| Crystal | Space group | Case | measured | Functional | Remark | Result |
|---|---|---|---|---|---|---|
| Li2CdSiTe4 | No. 121 | - | - | evGW0 from r2SCAN | - | minimum direct band gap (evGW0) 2.78 eV |
| AgV5O13 | C2/m | no spin | - | r2SCAN+U+rVV10 | - | calculated minimum direct band gap 1.05 eV |
| CaSn8 | No. 166 | - | - | r²SCAN | - | cell volume per atom 34.1 Å^3/atom |
| Au2SnO4 | No. 4 | - | - | r2SCAN+rVV10 | - | cell volume per atom 14.3 Å^3/atom |
| Mg2MoO5 | I4/mmm | - | - | r²SCAN | - | calculated minimum direct band gap 2.97 eV |
| YAgTa2Te6 | No. 2 | - | - | r2SCAN+rVV10 | - | maximum local magnetic moment 0.35 Bohr magnetons; net magnetization 0.00 T; abs(P(EF)) 0.00 % |
| Ti2TcO6 | No. 58 | (010) surface plane | - | r²SCAN | - | surface energy σ 1.01 J/m^2 |
| Sc3N | No. 12 | - | - | r²SCAN | - | theoretical density 3.38 g/cm³; decomposition energy ΔEd (compound minus competing phases) 82 meV per atom; E_coh per atom 5.24 eV atom⁻¹; electronic DOS g(EF) 0.49 per eV per atom |
| MoNi2ZnP3 | No. 11 | - | - | r2SCAN+rVV10 | - | cell volume per atom 13.7 Å^3/atom |
| Nb6Mn6Zn2GeSi3 | No. 174 | (10-10) surface plane | - | r²SCAN | - | surface energy σ 2.15 J/m^2 |
| In2N | No. 156 | - | - | r²SCAN | - | formation energy per atom -0.01 eV atom⁻¹ |
| Sb2Po2Te | No. 166 | - | - | r2SCAN+rVV10 | - | incompressibility 36 GPa |
| CrO | No. 131 | - | - | r2SCAN+U | - | elastic shear modulus 39 GPa; tensile modulus 109 GPa |
| YCoO3 | Pnma | - | - | r2SCAN+U | - | cell volume per atom 10.2 Å^3/atom |
| Sr4PbTe4Se | No. 160 | - | - | HSE06+D3 | - | cell volume per atom 33.6 Å^3/atom |
| Mg2Al4Se7S | No. 160 | - | - | HSE06 | - | calculated minimum direct band gap 2.11 eV; calculated electronic band gap Eg with SOC included 1.97 eV |
| FeV2O4 | I41/amd | (101) surface | - | r²SCAN | - | work function φ 3.47 eV |
| CaPd5C3 | No. 143 | - | - | r²SCAN | the magnetic order is undecided | magnetic moment per atom 0.03 μB/atom |
| Bi2NiS5 | No. 10 | - | - | r2SCAN+rVV10 | - | cell volume per atom 22.2 Å^3/atom |
| Sc2ZrCu | Cmcm | - | - | r²SCAN | - | theoretical density 4.90 g/cm³; decomposition energy ΔEd (compound minus competing phases) 59 meV per atom; E_coh per atom 4.51 eV atom⁻¹; electronic DOS g(EF) 0.91 per eV per atom |
| BiVO4 | No. 5 | - | BiVO4 (Pbcn): volume = 13.46 Å³/atom (diffraction) | r²SCAN | - | cell volume per atom 15.5 Å^3/atom |
| Mg3SbO | Pm-3m | - | - | r2SCAN+rVV10 | - | incompressibility 74 GPa |
| AgCuSe3 | No. 15 | - | - | r²SCAN | - | calculated VBM–CBM gap 0.00 eV |
| NaFe4Sb12 | No. 10 | - | - | r²SCAN | - | magnetic moment per atom 0.00 μB/atom |